According to DFT (r2SCAN), MgB (magnesium boride) (space group R3̄m) has a B NQCC (absolute value) of 1.66 MHz and a highest nuclear quadrupole resonance frequency of boron of 0.831 MHz.

At the r²SCAN+rVV10 level, Tl₂SeBr₄Cl₂ (space group I4/mmm) shows a Br NQCC (absolute value) of 322 MHz, a highest nuclear quadrupole resonance frequency of bromine of 161 MHz, a principal component of the electric field gradient at the chlorine site of 20.8 ×10²¹ V/m², an EFG asymmetry parameter η at the Cl site of 0.00, a Cl NQCC (absolute value) of 41.1 MHz and a highest nuclear quadrupole resonance frequency of chlorine of 20.5 MHz.

At the DFT (r2SCAN) level, CaNb₂O₆ (calcium niobium oxide) (space group C2/m) shows a Nb NQCC (absolute value) of 32.6 MHz and a highest nuclear quadrupole resonance frequency of niobium of 5.23 MHz.

According to r²SCAN+rVV10, C₇H₉LiO₉S (space group P1̄) has a S NQCC (absolute value) of 3.23 MHz and a highest nuclear quadrupole resonance frequency of sulfur of 1.62 MHz.

At the DFT (r2SCAN) level, Gd2VO4(AsO4) (space group I-4m2) shows an As NQCC (absolute value) of 24.8 MHz and a highest nuclear quadrupole resonance frequency of arsenic of 12.4 MHz.

At the DFT (r2SCAN) level, LaMgRhGe2 (space group I-4m2) shows a Mg NQCC (absolute value) of 0.895 MHz, a highest nuclear quadrupole resonance frequency of magnesium of 0.268 MHz, a principal component of the electric field gradient at the rhodium site of 0.42 ×10²¹ V/m², an EFG asymmetry parameter η at the Rh site of 0.00, a principal component of the electric field gradient at the germanium site of 7.71 ×10²¹ V/m² and an EFG asymmetry parameter η at the Ge site of 0.78.

According to r²SCAN+U+rVV10, K₂InVI₆ (potassium indium vanadium iodide) (space group R3) has a V NQCC (absolute value) of 0.087 MHz and a highest nuclear quadrupole resonance frequency of vanadium of 0.017 MHz.

According to DFT (r2SCAN), Ca₂Pd₄AlSn₃ intermetallic (space group P4̄m2) has an Al NQCC (absolute value) of 3.08 MHz and a highest nuclear quadrupole resonance frequency of aluminum of 0.925 MHz.

At the DFT (r2SCAN) level, ScHf₂Si₂ (scandium hafnium silicide) (space group P4/mbm) shows a Hf NQCC (absolute value) of 777 MHz, a highest nuclear quadrupole resonance frequency of hafnium of 165 MHz, a principal component of the electric field gradient at the silicon site of 2.14 ×10²¹ V/m² and an EFG asymmetry parameter η at the Si site of 0.12.

At the DFT (r2SCAN) level, BaPt₂BiAs (barium platinum bismuth arsenide) (space group P2₁/m) shows a Bi NQCC (absolute value) of 447 MHz, a highest nuclear quadrupole resonance frequency of bismuth of 72.8 MHz, a principal component of the electric field gradient at the arsenic site of 4.65 ×10²¹ V/m², an EFG asymmetry parameter η at the As site of 0.43, an As NQCC (absolute value) of 35.0 MHz and a highest nuclear quadrupole resonance frequency of arsenic of 18.0 MHz.

According to DFT (r2SCAN), VFeRu intermetallic (space group P3̄m1) has a Ru NQCC (absolute value) of 27.8 MHz and a highest nuclear quadrupole resonance frequency of ruthenium of 8.35 MHz.

According to r²SCAN+U, Sr₃InCrO₆ (strontium indium chromium oxide) (space group R3̄c) has an In NQCC (absolute value) of 194 MHz, a highest nuclear quadrupole resonance frequency of indium of 32.4 MHz, a principal component of the electric field gradient at the chromium site of -0.31 ×10²¹ V/m², an EFG asymmetry parameter η at the Cr site of 0.00, a Cr NQCC (absolute value) of 1.13 MHz and a highest nuclear quadrupole resonance frequency of chromium of 0.565 MHz.

At the DFT (r2SCAN) level, Sc3Cu2Ga2 (space group Immm) shows a Ga NQCC (absolute value) of 42.6 MHz and a highest nuclear quadrupole resonance frequency of gallium of 22.0 MHz.

At the DFT (r2SCAN) level, Na3Mn2ZrSe6 (space group C2/m) shows a Zr NQCC (absolute value) of 11.8 MHz and a highest nuclear quadrupole resonance frequency of zirconium of 3.55 MHz.

At the r²SCAN+U level, Mn₂NaAsO₆ (space group R3) shows an As NQCC (absolute value) of 3.56 MHz and a highest nuclear quadrupole resonance frequency of arsenic of 1.78 MHz.

At the r²SCAN+rVV10 level, ordered NaMg₀.₅Zn₀.₅Bi (space group Ibam) shows a Mg NQCC (absolute value) of 1.50 MHz, a highest nuclear quadrupole resonance frequency of magnesium of 0.451 MHz, a principal component of the electric field gradient at the zinc site of 1.34 ×10²¹ V/m², an EFG asymmetry parameter η at the Zn site of 0.42, a Zn NQCC (absolute value) of 3.95 MHz and a highest nuclear quadrupole resonance frequency of zinc of 1.15 MHz.

According to DFT (r2SCAN), CmZn₃As₃ (space group R3̄) has an As NQCC (absolute value) of 29.9 MHz and a highest nuclear quadrupole resonance frequency of arsenic of 15.5 MHz.

At the DFT (r2SCAN) level, SrSO₄ (space group P2₁/c) shows a S NQCC (absolute value) of 0.908 MHz and a highest nuclear quadrupole resonance frequency of sulfur of 0.498 MHz. Experimentally, SrSO4 (Pnma) has a quadrupole coupling of 1.31 MHz (for S, for ³³S, by solid-state NMR).

At the DFT (r2SCAN) level, CaAu4Zn (space group Cmcm) shows a Zn NQCC (absolute value) of 10.0 MHz and a highest nuclear quadrupole resonance frequency of zinc of 2.98 MHz.

According to DFT (r2SCAN), LaNi₄Zn intermetallic (space group P6̄m2) has a Zn NQCC (absolute value) of 24.2 MHz and a highest nuclear quadrupole resonance frequency of zinc of 7.26 MHz.

At the r²SCAN+rVV10 level, CsErTa₆Cl₁₈ (cesium erbium tantalum chloride) (space group P3̄1c) shows a Ta NQCC (absolute value) of 732 MHz and a highest nuclear quadrupole resonance frequency of tantalum of 157 MHz.

At the DFT (r2SCAN) level, HfZr2 (space group Cmcm) shows a Zr NQCC (absolute value) of 21.7 MHz and a highest nuclear quadrupole resonance frequency of zirconium of 6.48 MHz.

At the r²SCAN+rVV10 level, ordered RbYbSb₀.₅As₀.₅ (space group P4mm) shows an As NQCC (absolute value) of 23.4 MHz and a highest nuclear quadrupole resonance frequency of arsenic of 11.7 MHz.

According to r²SCAN+U, RbNaNpF₆ (rubidium sodium neptunium fluoride) (space group P3̄1c) has a Na NQCC (absolute value) of 0.582 MHz, a highest nuclear quadrupole resonance frequency of sodium of 0.291 MHz, a principal component of the electric field gradient at the fluorine site of 2.84 ×10²¹ V/m² and an EFG asymmetry parameter η at the F site of 0.25.